{"formula": "SrTi(BO3)2", "sg": "#148", "xc": "HSE06", "volume per atom [Å^3/atom]": 11.3}
{"formula": "kappa-phase Hf9Mo4Si", "case": "(10-10) surface plane", "xc": "r2SCAN", "E_ads(H) from r2SCAN [eV]": -1.44}
{"formula": "La3Ni6Si2", "sg": "#229", "case": "(1 1 0) surface plane", "xc": "r2SCAN", "non-dissociative NH3 adsorption energy with the r2SCAN functional [eV]": -0.77}
{"formula": "Co6Zn2CN", "sg": "P4/mmm", "xc": "r2SCAN", "remark": "the magnetic order is undecided", "maximum local magnetic moment [μ_B]": 1.17, "saturation magnetisation μ_0M_s [T]": 0.73, "absolute DOS spin polarization at E_F [%]": 52, "min(E_non-FM) − E_FM [meV per magnetic atom]": 0.0}
{"formula": "SrMg2Ga2N4", "sg": "#83", "xc": "r2SCAN", "formation energy per atom [eV per atom]": -0.83}
{"formula": "Fe2CoB2", "sg": "#127", "xc": "r2SCAN", "net magnetic moment μ [Bohr magnetons per atom]": 1.25}
{"formula": "MgCdO2", "sg": "#166", "xc": "HSE06", "theoretical smallest direct gap [eV]": 3.42}
{"formula": "Pr2Ir3Al", "sg": "#194", "case": "(10-12) surface plane", "xc": "r2SCAN", "γ_surf [J/m2]": 1.50}
{"formula": "BaTaS3", "sg": "#194", "case": "(10-10) surface plane", "xc": "PBEsol", "electron work function [eV]": 3.13}
{"formula": "ScVO4", "sg": "#13", "xc": "r2SCAN+U", "bulk modulus [GPa]": 159, "experimental value": "ScVO4 (zircon, I41/amd): bulk modulus = 178 GPa (300 K, high-pressure powder XRD)"}
{"formula": "HfGe2O6", "sg": "#60", "xc": "HSEsol", "volume per atom [Å^3/atom]": 9.6}
{"formula": "La4N", "sg": "#221", "xc": "r2SCAN", "volume per atom [Å^3/atom]": 29.0}
{"formula": "ZrIn3", "sg": "I4/mmm", "case": "(112) surface, sites: 1", "xc": "RPA, on RPBE's structures", "OH adsorption energy E_ads calculated within the random-phase approximation (RPA) [eV]": -1.45}
{"formula": "Hf4TiN4", "sg": "#87", "case": "(0 0 1) surface plane", "xc": "r2SCAN", "non-dissociative H2O adsorption energy with the r2SCAN functional [eV]": -0.79}
{"formula": "Lu3SnC", "sg": "#221", "xc": "RPA on RPBE's orbitals, for r2SCAN+rVV10's lowest face", "surface formation energy calculated within the random-phase approximation (RPA) [J/m2]": 1.24}
{"formula": "MnVO4", "sg": "#63", "xc": "r2SCAN+U", "formation energy per atom [eV per atom]": -2.18}